Simulation summary

Sr2InO3F (space group P4/nmm); vdW-DF3-opt1; mean electron mass: 0.35 electron masses
BaCaSn3O8 (space group Cm); r2SCAN+rVV10; mean electron mass: 0.36 electron masses
CsRb3TeHI (space group Imm2), sheared by +1.5% between the [100] and [010] axes; PBEsol+D3; energy relative to the unstrained cell: 0.188 meV/atom; shear stress: 0.100 GPa
cubic cadmium sulfide (space group F-43m), -1.5% [111] uniaxial strain; QSGW; theoretical smallest direct gap: 2.598 eV [experiment: unstrained CdS (sphalerite, F-43m): band gap 2.42 eV (298 K)]
PbHg4Se2Te3 (space group R3m); r2SCAN; energy of formation: -0.21 eV per atom
ω-iron (space group P6/mmm); r2SCAN+rVV10; volume: 12.2 Å³ per atom [experiment: Fe (Im-3m): volume 11.64 Å³/atom (10 K, diffraction)]
MgZn3Te3Se (space group Amm2); LDA; hole mass (harmonic mean over directions): 0.215 m_e
chalcopyrite cadmium germanium phosphide, biaxial ε_∥ = -1%, (001) plane; SCAN+rVV10; energy relative to the unstrained cell: 1.623 meV/atom; mean in-plane stress, positive in tension: -1.147 GPa
SrZn2GaSi (space group I4mm), +0.8% uniaxial strain along [100]; HSE06; density of states within about 0.2 eV of the Fermi level: 0.204 states/eV per atom; energy relative to the unstrained cell: 0.469 meV/atom; uniaxial stress, positive in tension: 0.920 GPa
Pt2CuAl (space group P4/mmm); PBEsol; lowest optical phonon at the zone centre (negative if imaginary): 98.25 cm⁻¹
Ba2Zn4Al2SiGe (space group Amm2); PET-OMat-S (machine-learned potential); shear modulus (Hill average): 31.71 GPa; Young's modulus (Hill average): 78.33 GPa; highest zone-centre vibration of the computed cell: 298.3 cm⁻¹; energy of mixing from BaZn2AlGe and BaZn2AlSi in the I4mm structure: -0.829 meV/atom; Poisson's ratio (Hill average): 0.235; longitudinal speed of sound in a polycrystal: 4.223 km/s
AlN (space group Fm-3m); PET-OMat-S (machine-learned potential); volume: 8.4 Å³ per atom [experiment: AlN (P63mc): volume 10.43 Å³/atom (diffraction)]
HfSnS4 (space group P-3m1); vdW-DF-cx; volume: 22.0 Å³ per atom
K2HgSnSSe3 (space group Cm); r2SCAN (remark: without LO-TO splitting); top optical phonon: 308 cm⁻¹
CuAl3 (space group Pm-3m); AM05; volume: 14.7 Å³ per atom
Ir4Sb4Se3S (space group R3); WC (remark: doubtful: it includes the strain energy of another functional's geometry); energy of formation: -0.50 eV per atom
Mo6RuCo (space group Pm-3); HISS (remark: doubtful); volume: 14.7 Å³ per atom
Al5N4As (space group I-4m2); LDA; density of states within about 0.2 eV of the Fermi level: 0.127 states/eV per atom
Y3GaAlSb5 (space group R3m); r2SCAN+SOC (remark: doubtful: it includes the strain energy of another functional's geometry); energy of formation: -0.51 eV per atom
Al2SeS (space group R3m); GAM; hole mass (harmonic mean over directions): 0.603 m_e
MgY3C (space group Pm-3m); PBEsol (remark: doubtful: the average over energy may be far from the value at the Fermi level itself, and can even change the other way); density of states within about 0.2 eV of the Fermi level: 1.381 states/eV per atom
Ta3CN2 (space group Ima2); SevenNet-0 (machine-learned potential); energy of formation: -0.74 eV per atom
CSi3 (space group P-6m2), biaxial ε_∥ = +2.25%, (0001) plane; r2SCAN; strain normal to the (0001) plane: -0.628 %
Cd3Hg3SeTe5 (space group Pmm2); Stillinger-Weber (force field); volume: 32.8 Å³ per atom
La3YSc2Se3S3 (space group Cm); PET-OMAD-S (machine-learned potential); shear modulus (Hill average): 34.89 GPa; Young's modulus (Hill average): 91.27 GPa; Poisson's ratio (Hill average): 0.308; longitudinal speed of sound in a polycrystal: 4.698 km/s; transverse speed of sound in a polycrystal: 2.474 km/s; elastic Debye temperature: 291.6 K
ZnGe4O9 (space group C2); PBEsol; theoretical band gap: 2.01 eV
CdZn3O4 (space group R3m), (11-20)-plane biaxial strain: -2.4%, cell clamped out of plane; HSE06 (remark: doubtful: two programs disagree under PBEsol); energy relative to the unstrained cell: 14.63 meV/atom
YScHf (space group I4mm); PBEsol; resistivity times mean free path, ρλ (mean over directions): 12.59 10⁻¹⁶ Ω m²; resistivity times mean free path, ρλ (in the basal plane): 10.45 10⁻¹⁶ Ω m²; resistivity times mean free path, ρλ (along c): 21.31 10⁻¹⁶ Ω m²; Poisson's ratio (Hill average): 0.288; longitudinal speed of sound in a polycrystal: 3.770 km/s; transverse speed of sound in a polycrystal: 2.058 km/s
GaAl2PAs2 (space group P3m1), biaxial ε_∥ = -1.2%, (0001) plane; r2SCAN; energy relative to the unstrained cell: 3.802 meV/atom; mean in-plane stress, positive in tension: -2.309 GPa
Pt3TeS5 (space group Cm); vdW-DF-C09; volume: 19.1 Å³ per atom
InGa3BAs5 (space group Cm); r2SCAN; hole mass (harmonic mean over directions): 0.111 m_e; highest zone-centre vibration of the computed cell: 587.7 cm⁻¹; energy of mixing from InGa4As5 and InB4As5 in the Imm2 structure: 50.03 meV/atom
Zn2HgAsI3 (space group Pm); PBEsol; hole mass (harmonic mean over directions): 0.251 m_e; shear modulus (Hill average): 8.49 GPa; Young's modulus (Hill average): 22.13 GPa; highest zone-centre vibration of the computed cell: 257.4 cm⁻¹; Poisson's ratio (Hill average): 0.303; longitudinal speed of sound in a polycrystal: 2.320 km/s